With MACE-MPA-0 (machine-learned potential), we obtain for Li2PbSn (space group P4/mmm, #123) (ε_[110] = -1.5%, uniaxial) (remark: without LO-TO splitting) a highest optical phonon frequency at Γ of 272 1/cm.

With GGA-PBEsol, we obtain for Cu4PtNi2Al (space group R-3m) (at 12 GPa) a density of states within about 0.2 eV of the Fermi energy of 0.482 states/eV per atom.

Calculations on SrVSn2Si2 (space group Amm2) with GGA-PBEsol yield a cell volume per atom of 22.3 A^3/atom.

Measurements on unstrained BaTiO3 (R3m) find a volume of 12.84 Å³/atom (diffraction). With CHGNet 0.3.0+D3(BJ) (machine-learned potential), we obtain for rhombohedral BaTiO3 (-1.6% (10-10) biaxial strain) a cell volume per atom of 13.0 A^3/atom.

With r²SCAN, we obtain for Ca3In (space group Fm-3m, #225) a cell volume per atom of 32.5 A^3/atom.

With PET-OMat-S+D3(BJ) (machine-learned potential), we obtain for ZnSiN2 (space group R3m, #160) (+1.2% (0001) biaxial strain) an E_strain of 3.428 meV per atom and an average in-plane stress (σxx + σyy)/2 (tensile > 0) of 4.362 GPa.

In the lab, ScS (Fm-3m) shows a band gap of 0 eV (a metal, no gap). With LDA+SOC, we obtain for rock-salt ScS (space group Fm-3m, #225) a calculated VBM–CBM gap of 0.00 eV.

With GGA-PBEsol, we obtain for TiSn2O6 (space group C2, #5) a ⟨dNN⟩ (Sn site, 4-fold coordination) of 2.039 angstrom.